Computed values

## ZnGePAs in R3m
PET-OMAD-S (machine-learned potential) results
average volume per atom: 21.2 A^3/atom

## MgZn5S6 in #25
PBEsol results
lowest zone-center optical phonon frequency (negative if imaginary): 47.68 cm^-1
ε∞ (isotropic average): 5.695
static refractive index n(0) averaged over directions: 2.386

## Cd5Hg3Te8 in #6, Pm atomic arrangement with 50% mixed pairs
vdW-DF-cx results
remark: doubtful: it includes the strain energy of another functional's geometry
total energy with respect to the Pm configuration with 33% unlike-atom pairs: 0.483 meV/atom

## rock-salt AlAs in #225, (001) in-plane biaxial strain of +3%, no out-of-plane cell relaxation
PBEsol results
mean nearest-neighbor separation: 2.626 angstrom
minimum distance from As to its nearest neighbors: 2.626 angstrom
maximum first-shell bond length around arsenic: 2.704 angstrom

## D019 Ti3Sn in P63/mmc
PBEsol results
DOS near EF (about ±0.2 eV): 1.075 states/eV per atom

## Ag3AsSe3 in R3c, -3% biaxial strain in the (0001) plane, other dimensions held
r²SCAN+D4 results
electron band mass: 0.33 m0

## RuVO4 in #65, (001) in-plane biaxial strain of -1%
PBEsol+U results
DOS near EF (about ±0.2 eV): 0.607 states/eV per atom
energy relative to the unstrained structure: 2.823 meV/atom
average in-plane stress (tensile positive): -3.614 GPa

## Pb2HfTiO6 in #107, under 2.5 GPa pressure
rev-vdW-DF2 results
average volume per atom: 13.2 A^3/atom

## PtInAl in #216, (001) in-plane biaxial strain of +2.4%
PBE results
average volume per atom: 20.5 A^3/atom

## Mg2Si in Fm-3m
r2SCAN results
average volume per atom: 21.1 A^3/atom
experiment: volume 21.34 Å³/atom (diffraction)

## spinel MgTi2O4, under 5 GPa pressure
SevenNet-l3i5 (machine-learned potential) results
average volume per atom: 10.8 A^3/atom

## cubic perovskite BaZrO3
CHGNet 0.3.0 (machine-learned potential) results
average volume per atom: 15.4 A^3/atom
experiment: volume 14.73 Å³/atom (diffraction)

## PtNi3Ge2Si2 in Pm
PBE results
enthalpy of formation: -0.43 eV per atom

## Hg4SSe2Te in P3m1
Stillinger-Weber (force field) results
lowest zone-center optical phonon frequency (negative if imaginary): 16.14 cm^-1

## kalsilite (KAlSiO4) in #173, (11-20) in-plane biaxial strain of -3%
PBEsol results
computed minimum vertical band gap: 4.628 eV

## PbF2 in Fm-3m, started as Aea2
PBEsol results
enthalpy of formation: -2.38 eV per atom
experiment: formation enthalpy -675.99 kJ/mol, or -2.3354 eV/atom (β, 298.15 K)

## ScInN2 in #166
PBEsol results
a-axis length: 3.252 angstrom
unit-cell edge length c: 15.57 angstrom
calculated density: 6.561 g/cm³
mean nearest-neighbor separation: 2.264 angstrom

## PtFeNi6 in #65
PBE results
net magnetic moment μ: 0.87 μB per atom

## Zr2GeSiO8 in #115, (100) in-plane biaxial strain of +1.5%
PBE0@PBE results
computed minimum vertical band gap: 7.067 eV

## M'-YTaO4 in #13, (001) in-plane biaxial strain of -3.6%, no out-of-plane cell relaxation
PET-OMat-S (machine-learned potential) results
energy relative to the unstrained structure: 33.98 meV/atom
average in-plane stress (tensile positive): -13.43 GPa

## ZnNiFe4O8 in R3m
r2SCAN results
average volume per atom: 10.6 A^3/atom

## AlN in #194
LDA results
calculated density: 4.108 g/cm³
mean nearest-neighbor separation: 2.024 angstrom
a-axis length: 2.817 angstrom
unit-cell edge length c: 4.822 angstrom
shortest Al–X distance (X any atom): 2.024 angstrom
experiment: AlN (2H, P63mc): density 3.26 g/cm³

## InGeSbTe4 in I-4m2
r2SCAN results
remark: doubtful: it includes the strain energy of another functional's geometry
enthalpy of formation: -0.07 eV per atom

## Sr3ScMnO6 in #15
PBE+U results
largest local spin magnetic moment μ_spin: 3.800 Bohr magnetons

## K4CdAs2 in R-3m, on the lattice of K4ZnAs2
PBEsol results
mean nearest-neighbor separation: 2.926 angstrom
⟨d⟩ from the Cd site to its 2 NNs: 2.455 angstrom

## Cr2O3 in #167, (10-10) in-plane biaxial strain of -2%
r²SCAN+rVV10 results
net magnetic moment μ: 0.00 μB per atom

## ScNbC2 in #166
LDA (VWN) results
DOS(EF): 0.158 states/eV per atom
mean Fermi speed: 5.436 10⁵ m/s

## MgTiO3 in #12, (001) in-plane biaxial strain of +1%
PBE results
remark: doubtful
electron band mass: 3.43 m0

## Ni2RuCuAl2 in #115, under 20 GPa pressure
TPSS results
DOS near EF (about ±0.2 eV): 0.731 states/eV per atom

## LiCrMn3O8 in P-1
HSE06 results
largest local spin magnetic moment μ_spin: 2.968 Bohr magnetons

## CaTi4Se8 in #166
PBE results
enthalpy of formation: -1.28 eV per atom

## Al4PAs3 in #121
mBJ results
electron band mass: 0.35 m0